formula & symmetry & case & expt. & theory & remark & result \\
\hline
Mn$_{2}$RhTe$_{6}$ & P2$_{1}$/c & elements: metals & - & r2SCAN meta-GGA & - & formation energy E$_{f}$ of the most favorable swap defect between two different elements -0.08 eV \\
La$_{3}$AlC$_{3}$ & P2$_{1}$/c & - & - & r2SCAN meta-GGA & - & heat of formation -0.19 eV atom⁻¹ \\
Hf7Ti16IrO48 & P1 & - & - & HSE06 hybrid DFT & - & calculated band gap 1.91 eV \\
La$_{2}$CdO$_{4}$ & C2/m & - & - & HSE06 hybrid DFT & - & mean atomic volume 17.5 Å³ per atom \\
CoIrBe$_{2}$ & Fm-3m & (110) face & - & r2SCAN meta-GGA & - & γ$_{surf}$ 2.41 J m-2 \\
Bi2OSe2 & P4/nmm & - & - & r2SCAN+rVV10 & - & energy per unit area required to peel a layer from the bulk 34.2 meV/Å²; IP of the freestanding monolayer 5.243 eV; net magnetic moment per unit area of a freestanding monolayer 0 μB per nm²; calculated offset of the lowest direct gap above the band gap E$_{g}$ in a free-standing single layer 0.03 eV; calculated band gap shift of the free-standing single layer relative to the bulk 0.14 eV \\
K$_{4}$Bi$_{2}$O$_{5}$ & P-1 & gap: HSE06 & - & the Bethe-Salpeter equation (on r2SCAN's bands) & - & E$_{b}$^BSE (lowest singlet exciton) 1.117 eV; first bright exciton energy above S$_{1}$ 20 meV; energy of the first non-dark singlet exciton relative to the lowest singlet 20 meV; total oscillator strength of the lowest bright exciton 0.26 per nm³; oscillator strength f of the lowest-energy bright exciton, maximized over light polarization 0.8 per nm³; singlet–triplet energy gap ΔE$_{ST}$ 435.0 meV \\
Mn$_{2}$Zn$_{5}$Ga & Pbam & (201) face & - & r2SCAN meta-GGA & on (201), O next to Ga, Mn and Zn, H to Mn and Zn & r²SCAN co-adsorption energy of adjacent H$_{2}$O fragments -0.30 eV \\
K$_{2}$AgAs & Cmcm & - & - & r2SCAN meta-GGA & - & ρ$_{calc}$ 3.65 g/cm3; formation energy with respect to competing phases -38 meV atom⁻¹; atomization energy per atom 2.36 eV atom⁻¹ \\
AgCuGa$_{2}$O$_{4}$ & P-6m2 & - & - & HSE06 with spin-orbit coupling & - & difference between the direct and fundamental band gaps (HSE06+SOC) 1.34 eV; SOC-induced band gap narrowing (HSE06) 0.00 eV \\
ordered Mg$_{0.125}$Zn$_{0.875}$Se & F-43m & - & - & r2SCAN meta-GGA & - & heat of formation -0.92 eV atom⁻¹ \\
La$_{2}$MoO$_{5}$ & P4/m & - & - & r2SCAN+U & - & bulk modulus 130 GPa \\
Pd$_{6}$S & P2$_{1}$/c & (010) face & - & r2SCAN meta-GGA & - & work function φ 5.26 eV \\
Na$_{2}$NiSnO$_{4}$ & P2/m & - & - & r2SCAN+U & - & shear elastic modulus 73 GPa; Young's modulus E 181 GPa \\
ordered CdTe$_{0.25}$Se$_{0.75}$ & I-42m & - & - & DD-RSH-CAM with spin-orbit coupling & - & calculated band gap 1.72 eV \\
NbMoNi$_{6}$ & Pmm2 & - & - & r2SCAN meta-GGA & - & heat of formation -0.17 eV atom⁻¹ \\
LaGaOSe2 & Pca21 & - & - & r2SCAN meta-GGA & - & donor level depth E$_{C}$ − E$_{D}$ (hydrogenic model) 118.7 meV; donor Bohr radius 4.0 Å; static permittivity ε$_{s}$ in the screened Coulomb potential of a point charge 15.6 \\
Ba$_{6}$Sc$_{2}$Ga$_{4}$O$_{15}$ & Cc & - & - & a fit to the RPA's screening (on r2SCAN's bands) & - & reciprocal screening length 1.37 Å⁻¹ \\
ordered Ba$_{1.75}$Sr$_{1.25}$MoN$_{4}$ & P2$_{1}$ & - & - & HSE06 hybrid DFT & - & heat of formation -0.94 eV atom⁻¹ \\
In$_{2}$SnBr$_{6}$ & P2$_{1}$/c & - & - & r2SCAN+rVV10 & - & ρ$_{calc}$ 4.28 g/cm3; formation energy with respect to competing phases 75 meV atom⁻¹; atomization energy per atom 2.78 eV atom⁻¹ \\
tetragonal Sr$_{2}$ZnMoO$_{6}$ & - & - & - & HSE06 hybrid DFT & - & minimum vertical separation between the two lowest conduction bands near the CBM (HSE06, up to 5 eV) 0.52 eV \\
HfSnO$_{4}$ & Cmmm & - & - & r2SCAN+rVV10 & - & elongation ratio of the Wulff shape 1.16; flatness of the Wulff polyhedron 1.1; relative area of the most exposed facet family in the Wulff construction 36 %; surface energy weighted by Wulff facet area fractions 1.72 J m-2; ΔE$_{f}$ (5 nm particle) -2.707 eV atom⁻¹; Wulff crystal sphericity 0.94 \\
TaV$_{2}$ & P6$_{3}$/mmc & - & - & r2SCAN meta-GGA & - & ρ$_{calc}$ 10.51 g/cm3; formation energy with respect to competing phases -70 meV atom⁻¹; atomization energy per atom 5.87 eV atom⁻¹; DOS at E$_{F}$ 0.74 per eV per atom \\
Mg4ZrN4 & P-1 & interstitial S & - & r2SCAN meta-GGA & - & binding energy E$_{b}$ of one inserted S atom -0.84 eV; ΔV on adding one S atom 14.4 Å³; S-induced change in net cell magnetic moment (one atom added) 0.00 Bohr magnetons \\
Gd$_{7}$Ni$_{8}$AlO$_{16}$ & P-1 & - & - & r2SCAN meta-GGA & - & bulk modulus 109 GPa \\
Y$_{4}$IrIn & F-43m & - & - & DFT (PBEsol) & - & mean atomic volume 25.7 Å³ per atom \\
Y$_{3}$CdN & Imma & - & - & HSE06 hybrid DFT & - & calculated band gap 0.00 eV \\
NpRh$_{3}$ & Pm-3m & - & volume 16.41 Å³/atom (diffraction) & r2SCAN meta-GGA & - & mean atomic volume 16.2 Å³ per atom \\
Mg$_{3}$Rh$_{2}$Cu & P-3m1 & - & - & r2SCAN+rVV10 & - & ρ$_{calc}$ 6.51 g/cm3; formation energy with respect to competing phases -8 meV atom⁻¹; atomization energy per atom 3.91 eV atom⁻¹; DOS at E$_{F}$ 0.17 per eV per atom \\
huntite-type YGa$_{3}$(BO$_{3}$)$_{4}$ & - & - & - & r2SCAN meta-GGA & - & mean atomic volume 9.6 Å³ per atom \\
Sr$_{2}$CuIn$_{3}$ & P3m1 & - & - & r2SCAN+rVV10 & - & shear elastic modulus 25 GPa; Young's modulus E 62 GPa \\
ScGa & Cmcm & - & - & r2SCAN+rVV10 & - & elongation ratio of the Wulff shape 1.08; flatness of the Wulff polyhedron 1.15; relative area of the most exposed facet family in the Wulff construction 49 %; surface energy weighted by Wulff facet area fractions 1.38 J m-2; ΔE$_{f}$ (5 nm particle) -0.465 eV atom⁻¹; Wulff crystal sphericity 0.90 \\